According to vdW-DF2, LiAuH2 (space group R-3m) has an electron band mass of 0.19 mₑ.
According to PET-OMat-S (machine-learned potential), YLiSSe (space group R3m) has a min. optical phonon freq. at Γ (imag. as negative) of 125.2 cm-1.
In experiments on unstrained BaZrO3 (Pm-3m), the electronic permittivity is 4. According to PBEsol, cubic barium zirconate (-1% uniaxial strain along [001]) has a min. optical phonon freq. at Γ (imag. as negative) of 85.26 cm-1, an ε_∞ (isotropic average) of 4.935, a mean long-wavelength refractive index of 2.221 and a birefringence n_∥ − n_⊥ relative to the optic axis of 0.005.
At the OFR2 level, AgSeO₄ (space group P1̄) shows a formation energy from the elements of -0.41 eV atom⁻¹.
At the PBEsol level, InAlO3 (space group P21/m) shows a G_Hill of 63.22 GPa, a VRH-averaged elastic modulus E of 164.9 GPa, a Poisson's ratio (Voigt–Reuss–Hill average) of 0.304, an isotropic aggregate V_P of 6.697 km/s and a transverse elastic wave velocity in the polycrystal of 3.550 km/s.
Experimentally, LiInS2 (Pna21) has a volume of 22.43 Å³/atom (diffraction). According to optB88-vdW, LiInS2 (space group I4/mcm) has a V/N of 21.4 A^3/atom.
At the r2SCAN level, Ni₆Ru₃WMo₂ (space group C2/m) shows an avg. distance from W to its 12 NNs of 2.601 Å and an avg. distance from Mo to its 12 NNs of 2.603 Å.
According to r2SCAN, Zn₂YGe (space group P4/mmm) (+1.6% biaxial strain in the (001) plane) has a length of lattice vector a of 4.187 Å, a unit-cell parameter c of 4.348 Å, a density of 6.368 g/cm^3, an average nearest-neighbor distance ⟨d_NN⟩ of 2.960 Å, a shortest Ge nearest-neighbour distance of 2.960 Å and a maximum first-shell Ge–neighbour separation r_max of 3.018 Å.
According to r2SCAN, Ga₂LiGe (space group P4/mmm) has a density of states N(E) averaged over approximately E_F ± 0.2 eV of 0.288 states/eV per atom, a G_Hill of 17.45 GPa, a VRH-averaged elastic modulus E of 47.52 GPa, an elastic stiffness c11 of 84.42 GPa, an elastic stiffness c12 of 38.62 GPa and an elastic stiffness c13 of 44.11 GPa.
According to r2SCAN, SnZrO₄ (space group P2₁/c) has a min. optical phonon freq. at Γ (imag. as negative) of 97.47 cm-1.
According to HSE06, W₂InScO₈ (space group P3̄m1) (at 6 GPa) has a theoretical minimum vertical band gap of 3.463 eV.
According to DD-RSH-CAM, K4Cu4SeS3 (space group Imm2) (+1.2% biaxial strain in the (010) plane) has a theoretical minimum vertical band gap of 2.090 eV.